DFT results

## FeGaI6 (space group Cm), 2 GPa
HSE06+D3 results
magnetic moment: 0.62 Bohr magnetons per atom

## VMnFeGa (space group P-43m)
DFT (r2SCAN) results
remark: doubtful: the cell isn't fully relaxed
magnetic moment: 0.96 Bohr magnetons per atom
measured: VMnFeGa (alloy, disordered L2_1-type Heusler, Fe/Mn mixed 50:50, Fm-3m): saturation moment per atom = 0.23 μB (5 K, isothermal magnetization)

## Pt5Co2Sn (space group I4/mmm), in the unit cell of Ni5Co2Sn
hybrid DFT (HSE06) results
magnetic moment: 0.56 Bohr magnetons per atom

## Gd2AgZn (space group P4/mmm), (001) in-plane biaxial strain of +2%, no out-of-plane cell relaxation
optB88-vdW+U+SOC results
magnetic moment: 3.71 Bohr magnetons per atom

## Ti2Cu3 (space group I4/mmm), sheared by +0.75% between the [001] and [100] axes
DFT (PBEsol) results
magnetic moment: 0.15 Bohr magnetons per atom

## LiMnBi (space group P4/nmm)
DFT (PBEsol) results
remark: not the ground state
magnetic moment: 1.40 Bohr magnetons per atom

## RuInO4 (space group P21/c)
DFT (PBEsol) results
magnetic moment: 0.15 Bohr magnetons per atom

## VW3O8 (space group Immm), -3.6% axial strain in the [001] direction
SCAN+rVV10 results
magnetic moment: 0.07 Bohr magnetons per atom

## Sc2Fe2Zn (space group Immm)
PBEsol+SOC results
magnetic moment: 0.37 Bohr magnetons per atom

## Cr3Pt7 (space group C2/m)
hybrid DFT (HSE06) results
magnetic moment: 0.96 Bohr magnetons per atom
measured: Cr1.2Pt2.8 (alloy, Cu3Au type, Pm-3m): saturation moment per atom = 0.44 μB (300 K)

## BaGd2S3 (space group C2/m), on the lattice of BaGd2Se3
HISS results
magnetic moment: 0.00 Bohr magnetons per atom

## Co2Pt7 (space group P-31m), in the unit cell of Rh2Pt7
DFT (r2SCAN) results
magnetic moment: 0.79 Bohr magnetons per atom

## KMnF3 (space group I4/mcm), +1.5% uniaxial strain along [001]
PBEsol+U results
remark: not the ground state
magnetic moment: 1.00 Bohr magnetons per atom

## Hf2TiVO8 (space group Pmm2), +1.6% axial strain in the [010] direction
DFT (LDA) results
magnetic moment: 0.08 Bohr magnetons per atom

## FeIr2Al3 (space group P4/mmm)
DFT (PBEsol) results
magnetic moment: 0.02 Bohr magnetons per atom

## BiNi2GaO6 (space group R3)
DFT (PBEsol) results
remark: doubtful: a reported test of magnetic order or of stability may not show what is said of it
magnetic moment: 0.20 Bohr magnetons per atom